Computed values

Crystal	Space group	Case	experiment	Method	Cell volume per atom [Å³ per atom]
Ga3Ta2Hf3	#193	-	-	PET-OMat-S (machine-learned potential)	18.6
t-HfO2	-	(100) in-plane biaxial strain of -2.4%	unstrained HfO2 (P21/c): volume = 11.53 Å³/atom (diffraction)	DFT (PBEsol)	10.5